{"formula": "Ir", "case": "at 1.5 GPa", "xc": "revTPSS", "density of states within about 0.2 eV of the Fermi energy [states/eV per atom]": 0.907, "Fermi velocity averaged over the Fermi surface [10⁵ m/s]": 7.925, "direction-averaged Drude plasma frequency [eV]": 10.71, "direction-averaged ρλ [10⁻¹⁶ Ω m²]": 3.696, "observed": "Ir (Fm-3m): product of resistivity and mean free path 3.8 10⁻¹⁶ Ω m² (film, 295 K, by Fuchs' model, Fuchs-Sondheimer fit of resistivity against thickness)"}
{"formula": "stannite Cu2ZnSnS4", "xc": "GGA-PBE", "atomic volume [Å³/atom]": 20.5, "observed": "Cu2ZnSnS4 (I-4): volume 20.02 Å³/atom (293 K, diffraction)"}
{"formula": "BeCd3Hg3S7", "sg": "R3m", "xc": "LDA", "formation enthalpy [eV per atom]": -0.49}
{"formula": "AlAgCu2 intermetallic", "sg": "P-3m1, #164", "xc": "PET-OMat-S (machine-learned potential)", "bulk modulus K [GPa]": 109}
{"formula": "strontium magnesium rhenium oxide (Sr2MgReO6)", "sg": "Fm-3m, #225", "case": "at 20 GPa", "xc": "WC", "density of states within about 0.2 eV of the Fermi energy [states/eV per atom]": 0.396}
{"formula": "FePtPdNi intermetallic", "sg": "Pmmm, #47", "case": "+1% uniaxial strain along [010]", "xc": "MACE-MPA-0 (machine-learned potential)", "elastic strain energy [meV per atom]": 0.691, "uniaxial stress (tension positive) [GPa]": 1.640}
{"formula": "NbMo2ReS8", "case": "sheet, +3% biaxial strain in its plane", "xc": "GGA-PBE", "CBM effective mass [m0]": 0.86}
{"formula": "Be3Ti intermetallic", "sg": "R-3m, #166", "case": "+1.6% uniaxial strain along [11-20]", "xc": "GGA-PBEsol", "total magnetic moment per atom [μ_B/atom]": 0.18}